cubic BTO by PW91 => volume 13.0 Å^3/atom; vs measured: volume = 12.89 Å³/atom (diffraction)
Ti<sub>3</sub>W<sub>2</sub>VN<sub>6</sub> [Amm2] by PET-OMat-S (machine-learned potential) => volume 9.6 Å^3/atom
Nb6WC2N5 [P3m1], +0.5% biaxial strain in the (0001) plane by DFT (PBEsol) => volume 10.8 Å^3/atom
NbMo<sub>3</sub>Se<sub>8</sub> [Pmm2], -1.5% [001] uniaxial strain by r2SCAN+D3(BJ) => volume 20.6 Å^3/atom
HgSnSTe [P4/mmm], P = 1.5 GPa by MACE-MPA-0 (machine-learned potential) => volume 26.8 Å^3/atom
ordered Ga<sub>0.125</sub>Al<sub>0.875</sub>As<sub>0.5</sub>Sb<sub>0.5</sub> [Cm] by PET-MAD-S 1.6 (machine-learned potential) => volume 26.1 Å^3/atom
Pb<sub>2</sub>ZrNbO<sub>6</sub> [P4/mmm] by MACE-MPA-0 (machine-learned potential) => volume 14.4 Å^3/atom
BiRuAl<sub>2</sub>O<sub>6</sub> [R3] by DFT (PBE) => volume 10.8 Å^3/atom
monoclinic rubidium tantalate, +2.4% [010] uniaxial strain by DFT (PBEsol) => volume 16.7 Å^3/atom; vs measured: unstrained RbTaO3 (C2/m): volume = 16.53 Å³/atom (diffraction)
MoV<sub>3</sub>O<sub>8</sub> [Cm], P = 6 GPa by vdW-DF-C09 => volume 11.0 Å^3/atom
Na<sub>2</sub>Ge<sub>2</sub>Se<sub>5</sub> [Cmcm], -1.6% [010] uniaxial strain by MACE-MPA-0 (machine-learned potential) => volume 28.7 Å^3/atom; vs measured: unstrained Na2Ge2Se5 (Cmcm): volume = 27.66 Å³/atom (diffraction)
ZnBiF<sub>6</sub> [R-3], +2.4% [0001] uniaxial strain by DFT (PBEsol) => volume 16.1 Å^3/atom
SrAl2Si2 [P-3m1] by DFT (PBE) => volume 22.9 Å^3/atom
GaAl<sub>2</sub>As<sub>3</sub> [Imm2] by DFT-LDA => volume 22.4 Å^3/atom
BaO<sub>6</sub>BrCl [Cc] by DFT (PBEsol) => volume 17.6 Å^3/atom
ordered MgIn<sub>0.5</sub>Al<sub>1.5</sub>O<sub>4</sub> [Cm] by DFT (PBEsol) => volume 10.5 Å^3/atom
Nb<sub>7</sub>Pt<sub>6</sub> [R-3m] by DFT (PBEsol) => volume 16.5 Å^3/atom
RuNiAl<sub>2</sub> [P4/mmm], under biaxial strain of +2% in the (110) plane by PET-MAD-S 1.6 (machine-learned potential) => volume 13.0 Å^3/atom
GeSi4 [Cm] by DFT (PBE) => volume 21.1 Å^3/atom
GaAlAsBi [I2<sub>1</sub>2<sub>1</sub>2<sub>1</sub>] by DFT-LDA => volume 26.2 Å^3/atom
Ta<sub>2</sub>VNbO<sub>10</sub> [Amm2], P = 20 GPa by DFT (PBE) => volume 13.7 Å^3/atom
NbNiSi<sub>4</sub> [F222], P = 6 GPa by DFT (PBE) => volume 13.4 Å^3/atom
Hf3V2N5 [R-3m], +3% uniaxial strain along [0001] by DFT (PBE) => volume 10.7 Å^3/atom
LiInTe<sub>2</sub> (lithium indium telluride) [P3m1] by LAK => volume 34.9 Å^3/atom
SiO<sub>2</sub> (silica) [I-4m2] by Vashishta (force field) => volume 20.6 Å^3/atom; vs measured: SiO2 (P3221): volume = 12.56 Å³/atom (diffraction)
Ca<sub>6</sub>PBiCl<sub>6</sub> [P4/mmm] by DFT (PBEsol) => volume 28.2 Å^3/atom
Hg3S2Se [C2] by MACE-MPA-0+D3(BJ) (machine-learned potential) => volume 24.8 Å^3/atom
BaNaAgSnSe<sub>4</sub> [C2] by DFT (PBE) => volume 29.9 Å^3/atom
ordered InSe<sub>0.75</sub>S<sub>0.25</sub> [P3m1] by MACE-MPA-0+D3(BJ) (machine-learned potential) => volume 29.5 Å^3/atom
ordered InP<sub>0.25</sub>As<sub>0.5</sub>Sb<sub>0.25</sub> [Cm] by PET-OMat-S (machine-learned potential) => volume 30.5 Å^3/atom
LuGa<sub>2</sub>AlO<sub>6</sub> [R3] by MACE-MPA-0 (machine-learned potential) => volume 10.4 Å^3/atom
Ta (tantalum) [Im-3m] by ADP (force field) => volume 18.0 Å^3/atom; vs measured: volume = 18.06 Å³/atom (diffraction)